{"compound": "B4 magnesia", "system": "(11-20) slab, 6.6 Å thick layer", "expt.": "MgO (Fm-3m): mean surface energy 1 J/m² (298 K, in vacuum or inert gas)", "method": "rigid-ion Morse (force field)", "surface energy per unit area [J m-2]": 1.3}
{"compound": "LaPd2As2", "space_group": "I4/mmm", "system": "(100) surface, 12.7 Å film", "method": "PBE", "WF [eV]": 3.7}
{"compound": "Ru (ruthenium metal)", "system": "substitutional cobalt, with 4.17% cobalt", "method": "PBE", "remark": "doubtful", "maximum local spin moment [μ_B]": 0.286}
{"compound": "VNbO5", "space_group": "P1, No. 1", "system": "neutral vacant oxygen site (next to 1 Nb and 2 V), simulation box of 28 atoms", "method": "PBE", "net spin magnetization integrated over the cell [μ_B]": 1.999, "maximum local spin moment [μ_B]": 0.798}
{"compound": "Bi4SSeTe4", "space_group": "C2/m", "system": "sheet, 1 layer", "method": "PBE+D3(BJ)", "average nearest-neighbor distance [Å]": 3.028, "thickness between the outermost atoms [Å]": 7.258, "unit-cell parameter a [Å]": 4.248, "unit cell dimension b [Å]": 7.357}
{"compound": "Hg2SSe", "space_group": "P3m1", "system": "neutral Hg vacancy (next to 1 S and 3 Se), 36-atom cell", "method": "PBE", "average outward movement of the atoms coordinating the defect site [Å]": -0.239, "largest atomic shift in the host crystal [Å]": 0.265}
{"compound": "B1 cadmium sulphide", "system": "(1 1 0) slab, 5.7 Å thick layer", "method": "PBEsol", "surface energy per unit area [J m-2]": 0.8}
{"compound": "Ag2NaSbS4", "space_group": "I-42m, No. 121", "system": "(1 0 0) slab, 12.1 Å thick layer", "method": "LDA", "average nearest-neighbor distance [Å]": 2.406, "z_max − z_min of the slab's atomic positions [Å]": 11.82, "shortest nearest-neighbor distance [Å]": 2.330}
{"compound": "ordered ZnSn0.5Si0.25Ge0.25O3", "space_group": "R3, No. 146", "method": "PBE", "Debye temperature derived from elastic moduli [K]": 568.3}
{"compound": "MoZrSe2Te2", "space_group": "Pm, No. 6", "system": "neutral vacant selenium site (site 2 of 2), simulation box of 24 atoms", "method": "rev-vdW-DF2", "D(E) averaged from about 0.4 eV below to about 0.4 eV above EF [states/eV per atom]": 0.557}
{"compound": "Cd3Se2Te", "space_group": "P63mc", "system": "Sb substituting for Cd (next to 4 Se), 1 in 18", "method": "r2SCAN", "remark": "doubtful: the moment doesn't fit the electron count, so bands are partly filled on this k-mesh", "net spin magnetization integrated over the cell [μ_B]": 0.778, "maximum local spin moment [μ_B]": 0.207}
{"compound": "Ge (germanium)", "system": "(1 1 1) slab, 6.7-Å-thick slab passivated with hydrogen", "method": "PBEsol", "remark": "doubtful: it includes the strain energy of another functional's geometry", "E_surf with the bulk solid and H2 molecules as reference states [J m-2]": 0.266}
{"compound": "RuHf", "space_group": "R-3m, No. 166", "method": "LDA", "D(E) averaged from about 0.4 eV below to about 0.4 eV above EF [states/eV per atom]": 0.265}
{"compound": "AlAs (aluminum arsenide)", "system": "(1 1 0) slab, 6.0 Å thick layer", "expt.": "AlAs (F-43m): electron affinity 3.5 eV (approximate value)", "method": "HSE06@PBE", "electron affinity (EA) [eV]": 4.9}
{"compound": "chalcopyrite AgGaS2", "space_group": "I-42d", "system": "(110) surface, 6.1 Å film", "method": "PBE+D3", "remark": "doubtful: it includes the strain energy of another functional's geometry", "surface energy per unit area [J m-2]": 0.7}
{"compound": "Sb2Te3", "space_group": "R-3m", "system": "sheet, 1 layer", "method": "PBE+D3(BJ)", "average nearest-neighbor distance [Å]": 3.017, "thickness between the outermost atoms [Å]": 7.394, "unit-cell parameter a [Å]": 4.228}
{"compound": "HfC (hafnium monocarbide)", "system": "(001) film, ≈12-Å-thick layer", "method": "PBE", "WF [eV]": 4.3}
{"compound": "ordered RuSbTe0.5S0.5", "space_group": "P2_1, No. 4", "system": "(0 0 1) slab, 12.0 Å thick layer", "method": "LAK", "calculated band gap [eV]": 0.0}
{"compound": "Al12Mo2WTi", "space_group": "P-1, No. 2", "method": "PET-OMat-S (machine-learned potential)", "E_form [eV atom⁻¹]": -0.3}
{"compound": "HgCd5S6", "space_group": "Pm, No. 6", "method": "WC", "remark": "doubtful: it includes the strain energy of another functional's geometry", "E_form [eV atom⁻¹]": -0.6}
{"compound": "GeSSe", "system": "iodine at the sulfur position in a sheet, substitution level 1/12", "method": "PBE", "remark": "doubtful", "WF [eV]": 5.8}
{"compound": "BiSc3O4Se2", "space_group": "Amm2, No. 38", "method": "PBEsol", "E_form [eV atom⁻¹]": -2.4}
{"compound": "CuSe2", "space_group": "Pa-3", "expt.": "CuSe2 (Pnnm): volume 20.40 Å³/atom (diffraction)", "method": "MACE-MPA-0 (machine-learned potential)", "cell volume per atom [Å^3/atom]": 20}
{"compound": "Al2CuCo", "space_group": "P4/mmm, No. 123", "system": "(1 1 0) slab, 10.2 Å thick layer", "method": "LDA", "net spin moment [μB/atom]": 0.0}
{"compound": "NiCoB", "space_group": "Ima2, No. 46", "system": "(0 1 0) slab, 9.8 Å thick layer", "method": "r2SCAN", "remark": "doubtful", "WF [eV]": 3.9}
{"compound": "wurtzite InN", "space_group": "P63mc", "system": "(11-20) surface, 7.1 Å film", "expt.": "bulk InN (wurtzite, P63mc): band gap 0.69 eV (0 K)", "method": "RPBE", "calculated direct gap Eg,dir [eV]": 0.696}
{"compound": "ordered MgGe0.5Si0.5O3", "space_group": "R3, No. 146", "system": "tin at the magnesium position (site 2 of 2), substitution level 1/8", "method": "LDA", "unit-cell parameter a [Å]": 4.876, "c-axis length [Å]": 13.79, "⟨dNN⟩ (dopant site, 6-fold coordination) [Å]": 2.323, "ΔV/V (per-atom volumes) [%]": 4.576}
{"compound": "ordered SrSe0.25S0.75", "space_group": "Pm-3m, No. 221", "method": "r2SCAN+D3(BJ)", "cell volume per atom [Å^3/atom]": 28}
{"compound": "Sn3Ge3N8", "space_group": "Pm", "method": "PET-OMAD-S (machine-learned potential)", "cell volume per atom [Å^3/atom]": 14}
{"compound": "zinc blende Si0.5Ge0.5", "method": "PBE", "unit-cell parameter a [Å]": 5.597, "calculated density [g/cc]": 3.816, "average nearest-neighbor distance [Å]": 2.423, "mean bond length at the Si site for 4-fold coordination [Å]": 2.423}
{"compound": "Sn2Cr", "space_group": "P6_422, No. 181", "system": "(0001) slab, 5.0 Å thick layer", "method": "LDA", "remark": "doubtful: it includes the strain energy of another functional's geometry", "surface energy per unit area [J m-2]": 0.8}
{"compound": "ScAg2", "space_group": "I4/mmm", "system": "(110) surface, 12.6 Å film", "method": "vdW-DF-cx", "remark": "doubtful: it includes the strain energy of another functional's geometry", "surface energy per unit area [J m-2]": 1.5}